Simulation summary

| Compound | Symmetry | Method | Remark | ΔEf [eV/atom] | measured |
|---|---|---|---|---|---|
| Al5Ir6Si | Cmmm | HSE06 | - | -1.01 | - |
| LaNaK2F6 | P4/mbm | SCAN | doubtful: it includes the strain energy of another functional's geometry | -3.50 | - |
| AlGaAs2 | P3m1 | rSCAN | - | -0.54 | - |
| ZrHf4S5Se5 | P3m1 | SevenNet-0+D3(BJ) (machine-learned potential) | - | -1.52 | - |
| Ru2ZrSi3 | I4/mmm | PBEsol | - | -0.59 | - |
| TiHf3C3N | Amm2 | PET-MAD-S 1.6 (machine-learned potential) | - | -1.36 | - |
| Zn2NiIr2Ti3Si | Amm2 | SevenNet-l3i5 (machine-learned potential) | - | -0.71 | - |
| Pd2In3 | P63/mmc | optB88-vdW | doubtful: it includes the strain energy of another functional's geometry | -0.34 | Pd2In3 (P-3m1): formation enthalpy = -276.2 kJ/mol (powder, 320 K, liquid-tin solution calorimetry) |
| Sn3Hf2Te10 | C2/m | PET-MAD-S 1.6 (machine-learned potential) | doubtful: it includes the strain energy of another functional's geometry | -0.46 | - |
| CeAsSb | P4/nmm | HSE06 | doubtful: it includes the strain energy of another functional's geometry | -1.10 | - |
| AgCrTi2 | P4/mmm | WC | doubtful: it includes the strain energy of another functional's geometry | -0.04 | - |
| C3H20N4Te10 | Fmm2 | rVV10 | - | 0.14 | - |
| VTiHfTe6 | P3m1 | r2SCAN+D3(BJ) | - | -0.73 | - |
| full-Heusler Co2CrGe | - | r2SCAN | - | -0.13 | - |
| CsTlTcFCl5 | P4mm | SCAN+rVV10 | doubtful: it includes the strain energy of another functional's geometry | -1.47 | - |
| Pb3AlPd2 | Fmm2 | optB88-vdW | doubtful: it includes the strain energy of another functional's geometry | -0.19 | - |